Computed values

Q: What does DFT-HSE06 give for α-silver gallate (+1.5% shear strain between [11-20] and [0001])?
A: The mean nearest-neighbor separation is 2.022 Å, the minimum first-shell distance around Ga is 1.997 Å and the d_max from Ga to its first coordination shell is 1.998 Å.

Task: estimate the DFT (LDA) result for AgCoTe4 in P2/m (at 0.5 GPa).
Answer: D(E) averaged from about 0.2 eV below to about 0.2 eV above E_F 0.559 states/eV per atom

Task: estimate the rVV10 result for Bi2S2Te in C2/m (+1.5% uniaxial strain along [100], other dimensions held) (remark: doubtful: it relaxed to a cell whose proportions differ from the given one's by over 8%).
Answer: lowest optical phonon frequency at Γ (imaginary shown as negative) 40.99 1/cm

Q: What does DFT-PBEsol give for Cu3Ni2Ba in P6/mmm?
A: The formation energy per atom is 0.04 eV/atom.

Q: What does DFT-PBEsol give for Na2K2OSe in P4mm (+0.8% biaxial strain in the (100) plane) (remark: without LO-TO splitting)?
A: The highest phonon wavenumber at q = 0 (without LO–TO splitting) is 249 1/cm.

Task: estimate the PBEsol+DMFT result for Ni2ZrSi2 in I4/mmm.
Answer: largest lasting magnetic moment of any d shell in the paramagnetic regime 0.054 μB, largest unscreened (instantaneous) d-shell local moment 0.966 μB and quasiparticle mass enhancement factor m*/m_b 1.143

Task: estimate the HISS result for In2YLa5N2 in I4/mmm (remark: without LO-TO splitting).
Answer: highest phonon wavenumber at q = 0 (without LO–TO splitting) 385 1/cm

Q: What does DFT (LDA) give for GaIrSr2N in P4/mmm?
A: The formation energy per atom is -0.74 eV/atom.

Task: estimate the DFT-PBEsol result for AlAu2Ti in P6_3/mmc (remark: without LO-TO splitting).
Answer: highest phonon wavenumber at q = 0 (without LO–TO splitting) 310 1/cm

Q: What does TM give for VTi2WC4 in R3m?
A: The D(E) averaged from about 0.2 eV below to about 0.2 eV above E_F is 0.419 states/eV per atom.

Q: What does DFT-r2SCAN give for CuTi5 in Cmmm?
A: The density is 5.183 g/cm3, the mean nearest-neighbor separation is 2.810 Å, the lattice parameter a is 4.027 Å, the b is 11.96 Å, the c-axis length is 4.030 Å and the Ti-site bond distance averaged over the first neighbor shell is 2.982 Å.

Q: What does DFT-PBEsol give for GaIn5P6 in P-4m2?
A: The CBM effective mass is 0.06 m0.

Q: What does PBEsol+D3 give for Zn3MgCd2Te6 in P1?
A: The mean atomic volume is 30.5 A^3/atom.

Task: estimate the MACE-MPA-0 (machine-learned potential) result for RhAuTe2 in R-3m.
Answer: Hill shear modulus 18.14 GPa, Hill Young's modulus E_H 50.17 GPa, elastic stiffness constant C11 82.85 GPa, elastic stiffness constant C12 44.83 GPa, elastic stiffness constant C13 60.20 GPa and elastic stiffness constant C33 211.1 GPa

Q: What does DFT-PBEsol give for ordered HfTa0.5Nb0.5C2 in I4/mmm?
A: The formation energy per atom is -0.84 eV/atom.

Q: What does TASK give for ScRbS2O8 in P-3m1 (remark: doubtful)?
A: The CBM effective mass is 1.57 m0.

Q: What does vdW-DF3-opt2 give for Mg6SeTe5 in R3?
A: The direction-averaged hole mass m_h (harmonic mean) is 0.483 m0.

Task: estimate the DFT-HSE06 result for CuCaSi3 in I4mm (on the lattice of CaPtSi3).
Answer: D(E) averaged from about 0.2 eV below to about 0.2 eV above E_F 0.180 states/eV per atom

Task: estimate the DFT-HSE06 result for AuRu2Y3 in P4/mmm.
Answer: mean atomic volume 20.6 A^3/atom

Q: What does DFT-PBEsol give for TaLaCa2O6 in R-3 (+1.6% biaxial strain in the (0001) plane, other dimensions held)?
A: The energy difference ΔE with respect to the unstrained lattice is 7.772 meV/atom and the ⟨σ_∥⟩ (tension positive) is 5.233 GPa.

Task: estimate the r2SCAN+D3(BJ) result for ordered ZnS0.6Se0.2Te0.2 in Imm2.
Answer: calculated energy band gap 1.56 eV

Task: estimate the DFT (LDA) result for Sn2YCa in P4/mmm.
Answer: mean atomic volume 25.4 A^3/atom

Q: What does WC give for NiRu2 in I4/mmm?
A: The mean atomic volume is 12.6 A^3/atom.

Q: What does DFT-PBEsol give for AlCu2Ba in R-3m?
A: The D(E) averaged from about 0.2 eV below to about 0.2 eV above E_F is 0.528 states/eV per atom and the avg. Fermi velocity v_F is 5.532 10⁵ m/s.

Q: What does DFT-HSE06 give for rock salt lead(II) telluride (+3.6% uniaxial strain along [111])?
A: The mean atomic volume is 35.0 A^3/atom.
Experiment gives unstrained PbTe (Fm-3m) a volume of 33.73 Å³/atom (diffraction).

Q: What does DFT-r2SCAN give for Ag2Ti in P6/mmm?
A: The lattice parameter a is 4.658 Å, the c-axis length is 2.704 Å, the density is 8.616 g/cm3 and the mean nearest-neighbor separation is 2.694 Å.

Task: estimate the PET-OMAD-S (machine-learned potential) result for InCsS2 in I4/mcm.
Answer: lowest optical phonon frequency at Γ (imaginary shown as negative) 46.92 1/cm

Q: What does PET-MAD-S 1.6 (machine-learned potential) give for Sc2GeSe4 in Fd-3m?
A: The mean atomic volume is 25.8 A^3/atom.

Q: What does HSE12 give for β-lithium aluminide (+2.25% biaxial strain in the (110) plane)?
A: The calculated energy band gap is 0.00 eV.
Experiment gives unstrained LiAl (NaTl type, Fd-3m) a band gap of 0 eV (metallic, no gap).

Task: estimate the r2SCAN-L result for AlWS4 in Cmmm.
Answer: formation energy per atom -0.69 eV/atom

Task: estimate the DFT-r2SCAN result for SnBeLi2Se4 in I-4.
Answer: lattice parameter a 5.857 Å, c-axis length 10.75 Å, density 4.118 g/cm3 and mean nearest-neighbor separation 2.361 Å

Q: What does PET-OMat-S (machine-learned potential) give for ordered Mg0.5Hg0.5Te in I-42d?
A: The bulk modulus is 35 GPa.